Simulation summary

Within r2SCAN+rVV10, a P interstitial defect in mercury antimonide HgSb₂ (space group P3̄m1) is found to have an effective volume of one added phosphorus atom of 44.2 Å³ and a change in the cell's net magnetic moment due to a single phosphorus interstitial of 0.00 Bohr magnetons.
Pb16PtZr12Ti3O48 (space group P1) was studied in r2SCAN, where its magnetic moment equals 0.00 μB per atom.
Within r2SCAN, a (201) slab of strontium calcium cadmium oxide SrCa₂CdO₄ (space group Cmmm) is found to have a γ_surf of 0.68 J/m².
Measurements on Cd0.25Zn0.75S (alloy, P63mc) find a band gap of 3.2 eV (film, optical absorption). the cadmium zinc sulfide CdZn₃S₄ (space group P4̄3m) was studied in HSE06, where its calculated direct band gap equals 2.95 eV and its calculated band gap in the presence of spin-orbit coupling equals 2.92 eV.
Within r2SCAN, Pd₆AuZn intermetallic (space group Fm3̄m) is found to have a bulk elastic modulus of 176 GPa.
Within r2SCAN, a (110) slab of Hf₂TcPt intermetallic (space group Fm3̄m) is found to have a work function Φ of 4.37 eV.
the indium tin selenide In₂SnSe₄ (space group Pnma) was studied in HSE06 with spin-orbit coupling, where its calculated VBM–CBM gap equals 1.04 eV.
Within r2SCAN, Y₅Pt₂ intermetallic (space group C2/c) is found to have a calculated density of 7.25 g/cm3, a formation energy with respect to competing phases of 3 meV per atom, a cohesion energy of 5.42 eV atom⁻¹ and a density of states at the Fermi level of 1.08 per eV per atom.
Within PBEsol, a (101) slab of zirconium aluminum germanide ZrAl₂Ge (space group I4/mmm) is found to have a work function Φ of 4.28 eV.
AlSb₂Te₂Cl₄ (space group P1̄) was studied in HSE06, where its calculated VBM–CBM gap equals 1.18 eV.
A (021) slab of orthorhombic IrV was studied in r2SCAN, where its work function Φ equals 4.87 eV.
the barium rhodium antimonide BaRhSb₂ (space group Cmcm) was studied in r2SCAN, where its bulk elastic modulus equals 65 GPa.